At the DFT (r2SCAN) level, hexagonal Hf5Sb3Zn (P6_3/mcm) shows a magnetic moment of 0.00 μB/atom.
At the r2SCANh level, La2Bi4O9 (C2) shows a calculated E_g (direct) of 2.69 eV, a calculated E_gap with SO coupling of 2.51 eV, a density of 8.29 g cm⁻³ and a decomposition energy ΔE_d (compound minus competing phases) of 69 meV atom⁻¹.
According to DFT (r2SCAN), cubic InNd4Os (F-43m) (remark: 4f levels left out) has a calculated energy band gap of 0.00 eV.
At the phonons at Γ and the response to a field (r2SCAN+rVV10) level, rhombohedral Ag3Cs2P2Rb (R-3m) shows an ε_s (AMSET input) of 11.5 and an effective POP energy of 11 meV.
According to DFT (r2SCAN), monoclinic Lu2MoO6 (C2/c) has an average volume per atom of 12.2 A^3/atom.
At the Meep, on r2SCAN level, hexagonal AlScSi (P-62m) shows a dense-line contrast of the mask of 91.6 % and a mask-induced best-focus difference between two pitches of 11.4 nm.
According to r2SCAN+rVV10, orthorhombic CsLaTe3Zn (Cmcm) has a largest eigenvalue of κ_lat (r2SCAN, phonon BTE, T = 300 K) of 1.45 W/(m K).
At the GW (G0W0@r2SCAN) level, SrCaMgP2 (Cmc21) (start: r²SCAN) shows a calculated energy band gap of 2.22 eV.
At the phonons alone in r2SCAN, at 300 K level, hexagonal Cu3Ga2Sc (P6_3/mmc) shows an electron λ_mfp (300 K, r2SCAN, any SOC correction applied) of 9.8 nm and a phonon-limited electrical resistivity at 300 K (r2SCAN, including any spin-orbit correction) of 15.58 μΩ cm.
At the DFT (r2SCAN) level, triclinic AuF6Ni (P-1) shows an average volume per atom of 12.4 A^3/atom.
At the r2SCAN, from the optical spectrum level, A15 AuZr3 shows a plasma frequency ω_p of the free electrons of 3.74 eV.
According to r2SCAN+D4, rhombohedral AsBi3Te6 (R3m) has a shear elastic modulus of 18 GPa and a tensile modulus of 44 GPa.
According to hybrid DFT (HSE06), BaZn2O3 (Cmc21) (temperature: 300) has a phonon thermal conductivity in the direction of highest conductivity at 300 K from HSE06 Boltzmann transport calculations of 3.93 W/(m K), an average lattice thermal conductivity without isotope scattering at 300 K from the Boltzmann transport equation using HSE06 of 3.43 W/(m K), a four-phonon scattering fraction for heat-carrying phonons at 300 K (BTE, HSE06) of 8.0 %, a Λ at κ_cum/κ_L = 0.5 (HSE06 phonon BTE, 300 K) of 43.3 nm, a lattice thermal conductivity along the a axis at 300 K from the Boltzmann transport equation with HSE06 of 2.77 W/(m K) and a κ_ph,b (300 K, HSE06 BTE) of 3.49 W/(m K).
According to hybrid DFT (HSE06), MgTe (F-43m) has a calculated E_g (direct) of 3.27 eV and a calculated E_gap with SO coupling of 2.99 eV. Experimentally, it has a band gap of 3.6 eV and a band gap of 3.4 eV (zincblende, direct, low temperature).
At the r2SCAN+rVV10 level, the (1 0 -1) surface plane of monoclinic Mn3Pd7 (C2/m) shows a surface formation energy of 2.13 J m⁻².
At the DFT (r2SCAN) level, cubic Ga5O12Sc3 (Ia-3d) shows a density of 5.26 g cm⁻³, a decomposition energy ΔE_d (compound minus competing phases) of 51 meV atom⁻¹ and a cohesive energy per atom of 5.72 eV atom⁻¹.
At the evGW0 level, hexagonal Mg2O8Sn3 (P6_3mc) shows a calculated energy band gap of 4.96 eV.
According to hybrid DFT (HSE06), Bi(SeO3)Cl (P212121) has a calculated E_g (direct) of 4.76 eV.
According to DFT (r2SCAN), CaTi4O9 (P4/n) has a largest eigenvalue of κ_lat (r2SCAN, phonon BTE, T = 300 K) of 6.11 W/(m K).
According to r2SCAN, intrinsic part, bands filled at 300 K, CaIr2GaSi (I4mm) has a spin Hall conductivity (r2SCAN) of 115 ħ/e S/cm and a σ_SH (r2SCAN, spin ∥ spin current) of 209 ħ/e S/cm.
At the DFT (r2SCAN) level, Mg4Sb2O9 (P-3c1) shows a Debye velocity v_D of 4.75 km/s, a highest acoustic velocity v_max over all propagation directions of 7.70 km/s, a min. single-crystal sound speed (all directions) of 3.95 km/s, an acoustic impedance Z (polycrystal) of 37.2 MRayl and a minimum lattice thermal conductivity at 300 K (Cahill model) of 1.41 W/(m K).
According to r2SCAN+rVV10, rhombohedral ordered Mg0.5Cd0.5Br2 (R-3m) has a shear elastic modulus of 11 GPa and a tensile modulus of 28 GPa.
According to hybrid DFT (HSE06), tetragonal ordered CdSe0.5S0.5 (I-42d) has a calculated energy band gap of 1.79 eV.
At the DFT (r2SCAN) level, tetragonal Cd2NSr4 (I4_1/amd) shows an average volume per atom of 30.6 A^3/atom.